According to LDA, tetragonal Fe3CoPtNi [No. 99] has a V/N of 11 Å^3/atom. According to PBE, rhombohedral TiZrO4 [No. 166] (at a pressure of 9 GPa) has a theoretical smallest direct gap of 1.877 eV. As measured, TiZrO4 (alloy, Pbcn) at ambient pressure has a band gap of 3.65 eV (diffuse reflectance at room temperature). According to r2SCAN, trigonal GaAlBi2 [No. 156] has an average DOS within approximately ±0.2 eV of the Fermi level of 0.024 states/eV per atom, a G_VRH of 24.85 GPa, a Young's modulus E in the Hill approximation of 62.65 GPa, an elastic constant C11 of 80.28 GPa, an elastic constant C12 of 30.34 GPa and an elastic constant C13 of 19.16 GPa. At the HSE06@PBE level, α-gallium oxide [No. 167] (+2.4% [11-20] uniaxial strain, lateral dimensions fixed) shows a theoretical band gap Eg of 4.1 eV. When unstrained Ga2O3 (α, corundum, R-3c) is measured, the band gap is 5.1 eV. According to LDA, orthorhombic Ir8Ge3Si [No. 25] has an average DOS within approximately ±0.4 eV of the Fermi level of 0.493 states/eV per atom. According to r2SCAN, monoclinic Ge3SiO8 [No. 3] (-0.5% biaxial strain parallel to (001)) has an elastic strain energy of 0.859 meV atom⁻¹ and a direction-averaged in-plane stress σip (positive for tension) of -2.640 GPa. At the PBEsol level, monoclinic TaNbW2 [No. 10] (remark: without LO-TO splitting) shows a highest phonon wavenumber at q = 0 (without LO–TO splitting) of 249 cm-1. According to PBEsol, orthorhombic SiSnGe2O8 [No. 65] has a bulk modulus of 229 GPa. At the r²SCAN+D3(BJ) level, tetragonal Sn2ZnO3 [No. 129] shows a formation energy of -1.4 eV per atom. According to PET-OMat-S+D3(BJ) (machine-learned potential), rhombohedral InBPSb [No. 160] (at the lattice parameters of InBPAs) has an elastic constant C44 of 24.35 GPa, a ν_VRH of 0.346, a polycrystalline longitudinal sound velocity of 5.357 km s⁻¹, an aggregate shear-wave velocity VS of 2.602 km s⁻¹ and a Debye temperature from elastic constants of 324.8 K. According to PBE, cubic Mn8Pd4B [No. 227] has an a-axis length of 11.78 Å. According to PBEsol, cubic SrCaFeNbO6 [No. 216] has a theoretical band gap Eg of 0.0 eV. According to r2SCAN, monoclinic Zr2NbWC4 [No. 12] has a shortest Zr–X distance (X in the first shell) of 2.314 Å and a longest Zr bond length in the first coordination shell of 2.329 Å. According to vdW-DF-cx, rhombohedral MgZn4S3Se2 [No. 160] (-2.4% biaxial strain parallel to (0001)) has a V/N of 21 Å^3/atom. At the WC level, tetragonal NaAgO [No. 139] (I4/mmm starting geometry) shows a formation energy of -0.8 eV per atom. According to PBEsol, cubic Co5N8 [No. 216] (remark: doubtful) has a formation energy of 0.6 eV per atom. According to PBEsol, tetragonal Hf2ZrTiO8 [No. 111] (-0.75% biaxial strain parallel to (001)) has an elastic strain energy of 1.699 meV atom⁻¹ and a direction-averaged in-plane stress σip (positive for tension) of -3.436 GPa. According to PBE, monoclinic Hf2TiVN4 [No. 10] (-2.4% biaxial strain parallel to (001)) has a V/N of 10 Å^3/atom. According to revPBE, Cu2TeSe [P-6m2] (-1% biaxial strain in the (0001) plane) has an average DOS within approximately ±0.2 eV of the Fermi level of 0.620 states/eV per atom, an elastic strain energy of 0.982 meV atom⁻¹ and a direction-averaged in-plane stress σip (positive for tension) of -0.792 GPa. At the GLLB-SC level, tetragonal BST50 (BaSrTi2O6) [No. 123] shows a theoretical band gap Eg of 3.8 eV. Experimentally, Ba0.5Sr0.5TiO3 (alloy, Pm-3m) has an optical gap of 3.2 eV (film, spin-coated at 8000 rpm on Si(100), annealed 850 C, reflectance Tauc plot). At the AM05 level, rhombohedral CoPdSi4 [No. 166] (-3% [0001] uniaxial strain, lateral dimensions fixed) (remark: doubtful: the average over energy may be far from the value at the Fermi level itself, and can even change the other way) shows an average DOS within approximately ±0.4 eV of the Fermi level of 0.210 states/eV per atom. According to PET-MAD-S 1.6 (machine-learned potential), InGa2Al3P6 [P31m] (remark: without LO-TO splitting) has a highest phonon wavenumber at q = 0 (without LO–TO splitting) of 420 cm-1. According to PBE+D3(BJ), orthorhombic AuSbH4 [No. 65] (at a pressure of 4.5 GPa) has an average DOS within approximately ±0.2 eV of the Fermi level of 0.184 states/eV per atom. At the PBEsol level, β-Ge3N4 [P63/m] (-2.4% biaxial strain in the (0001) plane) shows an ε⊥ (normal to the (0001) plane) of 1.265 %.